Calculated properties

Within revTPSS, face-centered cubic iridium is found to have a bulk modulus B0 of 392 GPa. When it is measured, the bulk modulus is 357 GPa.
Within PET-OMat-S (machine-learned potential), L12 yttrium trialuminide is found to have a bulk modulus B0 of 72 GPa.
GaAlBi2 [P-4m2] (in the GaAlSb2 lattice) was studied in r2SCAN+rVV10, where its bulk modulus B0 equals 69 GPa.
MnFeCo3Pd3 [P4mm] was studied in PET-OMat-S (machine-learned potential), where its bulk modulus B0 equals 154 GPa.
CoPd2Ni [Pmm2] was studied in EAM (force field), where its bulk modulus B0 equals 174 GPa.
Within SevenNet-l3i5 (machine-learned potential), CoNiCu2 [P4mm] is found to have a bulk modulus B0 of 199 GPa.
fcc palladium was studied in GFN1-xTB (tight binding), where its bulk modulus B0 equals 150 GPa. In the lab, Pd (Fm-3m) shows a bulk modulus of 193.1 GPa (fcc, 298 K, derived from single-crystal elastic constants).
In2Ga3AlSb6 [P3m1] was studied in SevenNet-0 (machine-learned potential), where its bulk modulus B0 equals 40 GPa.
Within RPBE, KTlBr2 [P-3m1] is found to have a bulk modulus B0 of 13 GPa.
cubic GeTe [Fm-3m] was studied in DFT-PBEsol, where its bulk modulus B0 equals 56 GPa. Measurements on GeTe (rhombohedral, R3m) find a bulk modulus of 38.7 GPa (ceramic, 300 K, derived from ultrasonic sound velocities).
cubic perovskite lead titanate was studied in DFT-PBE, where its bulk modulus B0 equals 173 GPa. Experiment gives PbTiO3 (tetragonal perovskite, P4mm) a bulk modulus of 85.7 GPa (X-ray diffraction).
Within MACE-MPA-0 (machine-learned potential), Ba3PbTa2O9 [P-3m1] is found to have a bulk modulus B0 of 110 GPa.
Within optB86b-vdW, face-centered cubic platinum is found to have a bulk modulus B0 of 268 GPa. Experiment gives it a bulk modulus of 279 GPa.
MgZn3SnO6 [R3m] was studied in SevenNet-l3i5 (machine-learned potential), where its bulk modulus B0 equals 129 GPa.
Within SevenNet-l3i5 (machine-learned potential), Hf2Zr3O10 [R-3m] is found to have a bulk modulus B0 of 238 GPa.
Within DFT (LDA), gold [Fm-3m] is found to have a bulk modulus B0 of 191 GPa. In the lab, Au (Fm-3m) shows a bulk modulus of 171 GPa.
spinel cobalt(II,III) oxide was studied in DFT-PBEsol, where its bulk modulus B0 equals 236 GPa. As measured, Co3O4 (Fd-3m) has a bulk modulus of 190.5 GPa (polycrystal, 295 K, resonant ultrasound spectroscopy).
Sr2RuNbO6 [P4/mbm] was studied in MACE-MPA-0 (machine-learned potential), where its bulk modulus B0 equals 143 GPa.
NaLiBa2P2 [P-62m] was studied in PET-OMat-S (machine-learned potential), where its bulk modulus B0 equals 34 GPa.
Within MACE-MPA-0 (machine-learned potential), NiCu7 [Cmmm] is found to have a bulk modulus B0 of 136 GPa.
Within r2SCAN+rVV10, FeIr3 [Pm-3m] (remark: not the ground state) is found to have a bulk modulus B0 of 321 GPa.
InGaN2 [P3m1] was studied in DFT-PBEsol, where its bulk modulus B0 equals 153 GPa.
ScV2N2Br [P-6m2] was studied in PET-OMat-S (machine-learned potential), where its bulk modulus B0 equals 117 GPa.
Within PET-OMat-S (machine-learned potential), TaGe2Sb [R3m] (remark: doubtful: it relaxed to a cell whose proportions differ from the given one's by over 8%) is found to have a bulk modulus B0 of 63 GPa.